Simulation summary

When VBi2PO8 [I-4] is calculated with PET-OMAD-S (machine-learned potential) (remark: without LO-TO splitting), the maximum zone-center phonon frequency (no LO-TO splitting) is 909 cm^-1.

When L21 InMnNi2 is calculated with GGA-PBE (remark: without LO-TO splitting), the maximum zone-center phonon frequency (no LO-TO splitting) is 215 cm^-1.

When Al2AsSb [R3m] (+1.6% biaxial strain in the (10-10) plane) is calculated with DFT-LDA (remark: without LO-TO splitting), the maximum zone-center phonon frequency (no LO-TO splitting) is 351 cm^-1.

We ran GGA-PBE on titanium orthosilicate (TiSiO4) [Cmmm] (remark: without LO-TO splitting) and found that its maximum zone-center phonon frequency (no LO-TO splitting) is 827 cm^-1.

We ran MACE-MPA-0 (machine-learned potential) on Ga2La [P6/mmm] (on the lattice of LaCu2) (remark: without LO-TO splitting) and found that its maximum zone-center phonon frequency (no LO-TO splitting) is 248 cm^-1.

In the lab, unstrained SiC (3C (zinc blende), F-43m) shows a highest zone-centre phonon of 797.5 cm⁻¹ (292 K, FTIR reflectance). We ran non-SCC DFTB (tight binding) on 3C-carborundum [F-43m] (-2% biaxial strain in the (001) plane) (remark: without LO-TO splitting) and found that its maximum zone-center phonon frequency (no LO-TO splitting) is 850 cm^-1.

When SnGeN2 [R-3m] is calculated with PET-OMat-S (machine-learned potential) (remark: without LO-TO splitting), the maximum zone-center phonon frequency (no LO-TO splitting) is 502 cm^-1.

We ran GGA-PBE on rock-salt LaSb [Fm-3m] (+1.5% biaxial strain in the (001) plane) (remark: without LO-TO splitting) and found that its maximum zone-center phonon frequency (no LO-TO splitting) is 123 cm^-1.